DFT results

Crystal  Space group  Case  Functional  Remark  Result  lab value
ordered Hf0.75Ti0.25P  P3m1, No. 156  -  r2SCAN+SOC  -  volume 17 Å³/atom  -
LaCu2Zn2  I4/mmm, No. 139  -  BEEF-vdW  -  volume 19 Å³/atom  -
ordered GeS0.8Se0.2  R-3m, No. 166  -  vdW-DF-cx  -  energy of formation -0.4 eV/atom  -
W2MoAl  Ama2, No. 40  -  PET-MAD-S 1.6 (machine-learned potential)  without LO-TO splitting  top optical phonon 348 cm-1  -
ordered W0.5Mo0.5O2  Cmmm, No. 65  -  HSE06  -  calculated band gap 0.0 eV  -
ZrPtSn  P-62m, No. 189  -  r2SCAN  -  lowest optical phonon at the zone centre (negative if imaginary) -56.39 cm⁻¹  -
AlScN2  C2/m  -  PBEsol  doubtful  static permittivity 44  -
RbCO3  R-3c, No. 167  (11-20) in-plane biaxial strain of -1.2%  PBEsol  doubtful: the average over energy may be far from the value at the Fermi level itself, and can even change the other way  density of states within about 0.2 eV of the Fermi level 1.098 states/eV per atom  -
MgZn7S6O2  P3m1  -  PBEsol  -  mean electron mass 0.17 m_e  -
AgCu5  P4/mmm, No. 123  -  HISS  -  density of states within about 0.2 eV of the Fermi level 0.223 states/eV per atom  -
barium disilicide (BaSi2)  P63mc, No. 186  -  optB88-vdW  -  energy of formation -0.4 eV/atom  BaSi2 (Pnma): formation enthalpy -140 kJ/mol (powder, Knudsen effusion vapour pressures)
TaSi2  Cmcm  -  LDA  -  density of states within about 0.2 eV of the Fermi level 0.404 states/eV per atom  -
NbSiP  P4/nmm, No. 129  -  optB88-vdW  -  volume 16 Å³/atom  -
HfZrSn2S8  I-4m2, No. 119  -  PBEsol  -  volume 23 Å³/atom  -
Ta4C2PS  P-6m2  -  r2SCAN+SOC  -  volume 14 Å³/atom  -
RbLiSnCl6  P312  at 1 GPa  r2SCAN  -  lattice constant a 6.444 Å; lattice constant c 7.108 Å; density 2.753 g/cm³; mean distance to the nearest neighbour 2.538 Å; shortest distance from Sn to its first shell of neighbours 2.446 Å; longest distance from Sn to its first shell of neighbours 2.446 Å  -